First-principles data

r2SCAN+U predicts that the (01$\bar{1}$5) surface of ZnMn$_{3}$O$_{7}$ (space group R$\bar{3}$) (O-terminated, with O, Zn, O (out of MnO$_{2}$), MnO (out of MnO$_{2}$), Mn, O and MnO beneath, from the bulk band edges) has an ionisation energy of 7.74 eV.
r²SCAN predicts that the (001) surface of KHTeOF$_{4}$ (space group P2$_{1}$) (O-terminated, with HF beneath, from the bulk band edges) has an ionisation energy of 7.65 eV.
HSE gives the (103) surface of AgBS$_{2}$ (space group I$\bar{4}$2d) (Ag-terminated, with S beneath, from the bulk band edges) an ionisation energy of 6.10 eV.
HSE predicts that the (010) surface of CaB3O3(OH)5·H2O (space group P-1) (ending in H over O2H, from the bulk band edges) has an ionisation energy of 8.19 eV.
HSE predicts that the (100) surface of Ba$_{2}$YNbO$_{6}$ (space group Fm$\bar{3}$m) (YNbO$_{4}$-terminated, with O beneath, from the bulk band edges) has an ionisation energy of 6.10 eV.
HSE predicts that the (11$\bar{2}$0) surface of LiNbO3-type MgTiO$_{3}$ (O-terminated, with O and O beneath, from the bulk band edges) has an ionisation energy of 8.39 eV.
HSE gives the (01$\bar{1}$2) surface of Sb$_{2}$Se$_{3}$ (space group R$\bar{3}$c) (Se-terminated, with Sb beneath, from the bulk band edges) an ionisation energy of 4.59 eV. In the lab, Sb2Se3 (orthorhombic, Pbnm setting, Pnma) shows an ionisation energy of 5.13 eV ((100) face, XPS valence band edge and secondary electron cut-off).
HSE gives the (112) surface of SrCuPS4 (space group I-4) (ending in S over SrCuP, from the bulk band edges) an ionisation energy of 6.25 eV.
HSE gives the (10-10) surface of LaMg2ZnP3 (space group P63/mmc) (ending in Mg2P (out of Mg2ZnP3) over ZnP2 (out of Mg2ZnP3) and 2 La, from the bulk band edges) an ionisation energy of 4.82 eV.
r²SCAN predicts that the (010) surface of Y$_{2}$MgHfO$_{6}$ (space group P2$_{1}$/c) (terminated by a half-occupied layer of O, with a half-occupied layer of O and YO beneath, from the bulk band edges) has an ionisation energy of 7.35 eV.
HSE predicts that the (10$\bar{1}$1) surface of 21R-SiC (C-terminated, with Si, C, Si and C beneath, from the bulk band edges) has an ionisation energy of 6.21 eV. Measurements on SiC (phase not stated) find an ionisation energy of 6.5 eV (approximate value).
HSE predicts that the (011) surface of CaCN$_{2}$ (space group Pnma) (N-terminated, with CaC beneath, from the bulk band edges) has an ionisation energy of 5.71 eV.
HSE predicts that the (100) surface of Cs$_{2}$CuF$_{6}$ (space group I4/mmm) (terminated by 2 F, with Cs$_{2}$CuF$_{2}$ beneath, from the bulk band edges) has an ionisation energy of 9.65 eV.
r2SCAN+rVV10 predicts that the (0001) surface of hexagonal GeSb4Te7 (space group P-3m1) (ending in Te over Sb, Te and Sb, from the bulk band edges) has an ionisation energy of 4.60 eV.
HSE predicts that the (110) surface of β-Ca$_{3}$Al$_{2}$N$_{4}$ (Ca-terminated, with N beneath, from the bulk band edges) has an ionisation energy of 3.61 eV.
HSE predicts that the (10$\bar{1}$) surface of SrO$_{2}$ (space group C2/c) (O-terminated, with Sr beneath, from the bulk band edges) has an ionisation energy of 5.66 eV.
r²SCAN gives the (100) surface of SrTe$_{3}$O$_{8}$ (space group P4$_{2}$/m) (terminated by a half-occupied layer of O, with Te beneath, from the bulk band edges) an ionisation energy of 6.57 eV.
HSE gives the (11$\bar{2}$3) surface of YAB (YAl$_{3}$(BO$_{3}$)$_{4}$) (space group R32) (terminated by 3 O, with B beneath, from the bulk band edges) an ionisation energy of 8.44 eV.
HSE predicts that the (-111) facet of CuB2S4O16 (space group P-1) (terminated by 2 O, with B beneath, from the bulk band edges) has an ionisation energy of 9.68 eV.
HSE gives the (100) surface of NiGa$_{2}$O$_{4}$ (space group P4$_{1}$22) (terminated by a half-occupied layer of O, with a half-occupied layer of Ga$_{2}$O$_{2}$ and NiGa$_{3}$O$_{4}$ beneath, from the bulk band edges) an ionisation energy of 7.85 eV.
r²SCAN predicts that the (11-20) surface of YBi2ScO6 (space group R3) (ending in O over O, O and YBi2Sc, from the bulk band edges) has an ionisation energy of 6.26 eV.
r2SCAN+rVV10 predicts that the (10$\bar{1}$1) surface of SrBi$_{2}$SnS$_{6}$ (space group R3) (terminated by a half-occupied layer of S, with Bi, S and S beneath, from the bulk band edges) has an ionisation energy of 5.84 eV.
HSE predicts that the (010) surface of gamma-Cu$_{2}$V$_{2}$O$_{7}$ (O-terminated, with O and Cu$_{2}$O beneath, from the bulk band edges) has an ionisation energy of 8.19 eV.
HSE gives the (11-1) surface of Rb8ZrMo6O24 (space group C2/m) (ending in half a plane of O over O, from the bulk band edges) an ionisation energy of 6.93 eV.
HSE gives the (010) surface of wolframite-type MgWO$_{4}$ (terminated by 2 O, with Mg beneath, from the bulk band edges) an ionisation energy of 8.05 eV.
HSE predicts that the (221) facet of CuBSeS (space group Cc) (Se-terminated, with CuB2SeS beneath, from the bulk band edges) has an ionisation energy of 5.68 eV.
HSE predicts that the (10$\bar{1}$0) surface of CsNO$_{3}$-II (O-terminated, with O and O beneath, from the bulk band edges) has an ionisation energy of 7.23 eV.
r²SCAN gives the (001) surface of Cu$_{2}$ZnSiSeS$_{3}$ (space group Cm) (terminated by a half-occupied layer of Cu, with Se beneath, from the bulk band edges) an ionisation energy of 4.59 eV.
HSE gives the (40$\bar{1}$) surface of Cu$_{2}$ZrTe$_{2}$S (space group C2/m) (Te-terminated, with a half-occupied layer of Cu and Te beneath, from the bulk band edges) an ionisation energy of 4.84 eV.
r²SCAN predicts that the (100) surface of PrY$_{3}$S$_{6}$ (space group P2$_{1}$/m) (S-terminated, with Y and S beneath, from the bulk band edges) (remark: 4f levels left out) has an ionisation energy of 5.41 eV.
r2SCAN+U predicts that the (01$\bar{1}$2) surface of NiGeO$_{3}$ (space group R$\bar{3}$) (O-terminated, with O and NiGe beneath, from the bulk band edges) has an ionisation energy of 7.12 eV.
HSE predicts that the (010) surface of Sr2ScSbO6 (space group P21/c) (ending in 2 O over Sr2ScSbO2, from the bulk band edges) has an ionisation energy of 7.57 eV.